DFT results

Calculations on Sr3Al [P4/mmm] with hybrid DFT (HSE06) (remark: without LO-TO splitting) yield an ω_max(Γ) of 170 cm-1.
Experimentally, Cu2Se (F-43m) has a volume of 16.60 Å³/atom (diffraction). With DFT-PBEsol, we obtain for Cu2Se [P-3m1] an average volume per atom of 15.1 Å3/atom.
Calculations on Mo3S4Se2 [No. 8] (+1.5% isotropic strain within the (001) plane) with r2SCAN+D3(BJ) yield a directional harmonic mean hole mass ⟨1/mh*⟩⁻¹ of 0.770 mₑ, an E(ε) − E(0) of 2.860 meV per atom and an avg. in-plane stress (+ = tension) of 1.694 GPa.
Calculations on Ga2GeN [No. 194] (P = 3 GPa) with DFT-PBEsol yield a D(E) averaged from about 0.2 eV below to about 0.2 eV above EF of 0.339 states/eV per atom.
With PBE0, we obtain for Cs3Rb2CuBiSb [R3m] (at 6 GPa) a calculated direct gap Eg,dir of 2.523 eV.
Calculations on PdPt5Ta4 [No. 123] with r2SCAN+SOC yield a D(E) averaged from about 0.2 eV below to about 0.2 eV above EF of 0.608 states/eV per atom.
With DFT (LDA), we obtain for CsCl-type CoSi [Pm-3m] (-3% biaxial strain in the (001) plane) a net magnetization of 0.17 Bohr magnetons per atom.
Calculations on BiMg6Ca3Sb2As3 [No. 157] with sX-LDA yield a calculated direct gap Eg,dir of 1.082 eV and a directional harmonic mean hole mass ⟨1/mh*⟩⁻¹ of 0.254 mₑ.
Calculations on AgGaClBr3 [P1] with DFT-PBEsol yield a wavenumber of the lowest-lying optical phonon at the Brillouin zone centre (negative if imaginary) of 25.76 cm-1, an average high-frequency dielectric constant of 3.451 and a long-wavelength index of refraction (isotropic average) of 1.858.
With DFT (LDA), we obtain for VOCl2 [No. 12] a net magnetization of 0.25 Bohr magnetons per atom.
With HISS+SOC, we obtain for C13H9BrN2O2Se [No. 14] a calculated energy gap of 2.60 eV.
Calculations on ZnCo2W [No. 123] (-2.4% isotropic strain within the (001) plane) with DFT-PBEsol yield a D(E) averaged from about 0.2 eV below to about 0.2 eV above EF of 0.776 states/eV per atom, a mean Fermi speed of 3.726 10⁵ m/s and an avg. in-plane stress (+ = tension) of -7.917 GPa.
Calculations on Mn2B2Sn [No. 65] with DFT-PBEsol yield a volumetric mass density of 8.076 g/cm^3, a mean nearest-neighbor separation of 2.077 Å, a unit cell dimension a of 2.909 Å, a cell parameter along the b axis of 12.41 Å, a cell length c of 2.850 Å and an average distance from the Sn site to its 2 nearest neighbors of 2.640 Å.
With DFT (LDA), we obtain for Al2Ir [No. 225] (+2% uniaxial strain parallel to [111]) an average volume per atom of 16.5 Å3/atom.
Calculations on 2H-CuYO2 [No. 194] (-2.4% isotropic strain within the (10-10) plane) with DFT (r2SCAN) (remark: doubtful) yield a directional harmonic mean hole mass ⟨1/mh*⟩⁻¹ of 3.361 mₑ.
With DFT (r2SCAN), we obtain for Al4GaP2As3 [No. 160] (sheared by +5.4% between the [11-20] and [0001] axes) a me* of 0.35 mₑ.
With DFT (r2SCAN), we obtain for CoZnKH6 [No. 149] an average volume per atom of 10.6 Å3/atom.
With DFT-PBEsol, we obtain for SnCuSc3Se7 [No. 173] an enthalpy of formation of -1.09 eV per atom.
With PBEsol+DMFT, we obtain for Pd3Co4 [No. 166] a largest persistent d-electron local moment in the paramagnet of 1.281 Bohr magnetons, a maximum instantaneous local moment of a d shell of 1.806 Bohr magnetons and a quasiparticle mass renormalisation of 2.865.
Calculations on IrN2 [P21/c] (-1% uniaxial strain along [010]) with PET-OMat-S (machine-learned potential) yield an average volume per atom of 9.3 Å3/atom.
Calculations on AgBC4PN3 [No. 160] with hybrid DFT (HSE06) yield a calculated energy gap of 5.07 eV.
With DFT-PBEsol, we obtain for PtRbCsC2 [No. 156] (remark: without LO-TO splitting) an ω_max(Γ) of 1794 cm-1.
Experimentally, MnB2 (P6/mmm) has an ordered moment of 2.6 μB (for Mn, 77 K). Calculations on MnB2 [No. 59] with optPBE-vdW yield a D(E) averaged from about 0.2 eV below to about 0.2 eV above EF of 0.524 states/eV per atom, a spin polarization ratio near the Fermi energy of -12.52 % and a highest spin moment of any atom of 0.342 Bohr magnetons.
With rMS-RPBEl, we obtain for Al2SnZnMg [No. 107] a D(E) averaged from about 0.2 eV below to about 0.2 eV above EF of 0.369 states/eV per atom.